Computed values

According to r²SCAN, Ge2 Hf3 [P4/mbm] (-1% biaxial strain parallel to (110)) has a density of states within about 0.2 eV of the Fermi energy of 0.599 states/eV per atom, a strain energy of 3.071 meV/atom and a half-trace of the in-plane stress tensor (compression negative) of -2.709 GPa.

At the SevenNet-0 (machine-learned potential) level, Al1 Ga1 In2 O6 [P6̄m2] shows a volume of 11.6 Å³/atom.

According to Tersoff (force field), Ge3 Si13 [Pm] (-0.75% biaxial strain parallel to (001)) has a strain energy of 1.506 meV/atom and a half-trace of the in-plane stress tensor (compression negative) of -1.592 GPa.

According to LDA, Al1 B1 N2 [P6̄m2] has an E_f of -0.66 eV atom⁻¹.

At the GFN1-xTB (tight binding) level, Ca1 O4 Ti2 [Cmcm] ([010] axis strained uniaxially by -1.6%) shows a density of states within about 0.4 eV of the Fermi energy of 0.711 states/eV per atom, a strain energy of 1.682 meV/atom and a uniaxial stress (tension positive) of -5.409 GPa.

At the r²SCAN level, Co4 Ru1 Si10 [Immm] shows a density of states within about 0.4 eV of the Fermi energy of 0.388 states/eV per atom.

At the MACE-MPA-0 (machine-learned potential) level, GaScN2 [P-4m2] shows an energy difference ΔE with respect to the P6̄m2 phase of 16.38 meV/atom.

At the EAM (force field) level, FePd [P63/mmc] shows a K0 of 160 GPa.

According to LDA, Mo2 S3 Te1 [P3m1] (remark: doubtful: it includes the strain energy of another functional's geometry) has an E_f of -0.84 eV atom⁻¹.

According to rigid-ion Morse (force field), Mg5ZnO6 [P31m] (at 20 GPa) has a volume of 10.0 Å³/atom.

At the LDA level, Ga1 In3 Se4 [I4̄2m] (+0.5% biaxial strain parallel to (001)) (remark: without LO-TO splitting) shows a highest-frequency Γ mode without LO–TO splitting of 255 cm⁻¹.

According to PET-OMat-S+D3(BJ) (machine-learned potential), Mg1 Te2 Zn1 [P3m1] (remark: without LO-TO splitting) has a highest-frequency Γ mode without LO–TO splitting of 270 cm⁻¹.

According to PBEsol, Ge5 Si1 Sn2 [I4̄2m] (-1% biaxial strain parallel to (001)) has a strain energy of 1.857 meV/atom and a half-trace of the in-plane stress tensor (compression negative) of -1.123 GPa.

At the r²SCAN level, AuAsO2 [P4mm] (remark: doubtful: the average over energy may be far from the value at the Fermi level itself, and can even change the other way) shows a density of states within about 0.2 eV of the Fermi energy of 0.179 states/eV per atom.

At the revTPSS level, Hf1 O9 Sr3 Zr2 [P4/mmm] ([001] axis strained uniaxially by +2%) shows an electron band mass of 0.50 mₑ.

At the PBE level, antifluorite Li₂Te [Fm3̄m] ([001] axis strained uniaxially by +1.5%) shows a strain energy of 0.566 meV/atom and a uniaxial stress (tension positive) of 0.587 GPa.

At the PBE level, beta-Co shows a density of states within about 0.2 eV of the Fermi energy of 1.168 states/eV per atom, a mean magnitude of the group velocity on the Fermi surface of 3.755 10⁵ m/s, a spin polarization around the Fermi energy of -73.67 % and a largest single-site spin moment (m_max) of 1.650 Bohr magnetons. Experimentally, Co (cubic close-packed (fcc), nanocrystalline, Fm-3m) has an ordered moment of 1.8 μB (film, 21.6 nm, for Co, 300 K, SQUID magnetometry).

According to PBEsol, Al2 As5 Ga5 P2 [R3m] (same cell size and shape as In₅Al₂P₂As₅) has an average distance from each atom to its closest neighbor of 2.540 angstrom and a mean distance d_avg of the 4 nearest atoms from the Ga site of 2.555 angstrom.

According to LDA+U, Co1 Ga1 Na2 O4 [C2/m] has a calculated smallest direct gap of 2.621 eV.

According to PBEsol, BiLuAl2O6 [I-42m] (at 4 GPa) has a calculated band-gap energy of 2.72 eV.

According to AM05, Au1 Sn3 [Pm3̄m] has an E_f of 0.01 eV atom⁻¹.

According to PBEsol, ScNbO4 [P-4m2] (at 3 GPa) has a volume of 10.3 Å³/atom.

According to PBEsol, a nanosheet of Nb1 S1 Se1 (remark: doubtful) has a workfunction of 5.88 eV.

According to PBE, Mo1 O9 W2 [P3̄m1] has a volume of 14.0 Å³/atom.

According to PBE, Ge1 Si7 [R3] (+0.8% biaxial strain parallel to (0001)) has a calculated band-gap energy of 0.00 eV.

According to LDA, Ir1 O4 Ru1 [Cmmm] (under biaxial strain of -2.4% in the (010) plane, other dimensions fixed) has a density of states within about 0.2 eV of the Fermi energy of 0.427 states/eV per atom, a strain energy of 34.36 meV/atom and a half-trace of the in-plane stress tensor (compression negative) of -24.08 GPa.

At the PBE level, Ge1 Si4 [C2/m] shows a volume of 21.0 Å³/atom.

According to PBE, a nanosheet of S2 V1 (+2% equibiaxial in-plane strain) (remark: without LO-TO splitting) has a highest-frequency Γ mode without LO–TO splitting of 410 cm⁻¹.

According to PET-MAD-S 1.6 (machine-learned potential), Ag5 In3 S4 [Cm] (remark: doubtful: it relaxed to a cell whose proportions differ from the given one's by over 8%) has a volume of 25.8 Å³/atom.

At the PBE level, Ir3Cu4Al5 [Cmm2] shows a volume of 14.0 Å³/atom.

According to rev-vdW-DF2, H4 Mg3 O5 [P3̄m1] ([11̄00] axis strained uniaxially by -1%) has a volume of 8.3 Å³/atom.

According to r²SCAN, K2TiAs2 [Ibam] has a minimum optical phonon frequency ω_min at the Γ point (imaginary modes negative) of 60.53 cm⁻¹.